Computed values

compound & symmetry & case & experiment & theory & remark & result \\
\hline
MgBaSi & P4/nmm, no. 129 & - & volume = 27.88 Å³/atom (diffraction) & AM05 & - & volume per atom 28.7 A^3/atom \\
Sn2PbSi & P-6m2 & -3% uniaxial strain along [0001] & - & PBEsol & - & lowest optical phonon frequency at Γ (imaginary shown as negative) 14.36 cm⁻¹ \\
BaSrSeTe & R3m & - & - & WC & without LO-TO splitting & highest Γ-point phonon frequency 146 cm⁻¹ \\
HfMoTiN3 & P-3m1, no. 164 & - & - & PBEsol & - & mean density of states in a window of roughly ±0.4 eV centred on E_F 0.484 states/eV per atom; G_H 140.2 GPa; E_VRH 364.9 GPa; C11 467.8 GPa; C12 196.7 GPa; C13 246.2 GPa \\
InAl2P3 & Imm2, no. 44 & pressure: 1 GPa & - & PBEsol+D3(BJ) & - & calculated bandgap 1.42 eV \\
LiMgSeCl & R3m, no. 160 & - & - & HSE06 & doubtful: it includes the strain energy of another functional's geometry & enthalpy of formation -1.63 eV per atom \\
Cu2HgGeSTe2Se & Cm, no. 8 & - & - & PBEsol & - & enthalpy of formation -0.16 eV per atom \\
Cu2Ga3 & P-3m1, no. 164 & - & - & PBEsol & without LO-TO splitting & highest Γ-point phonon frequency 232 cm⁻¹ \\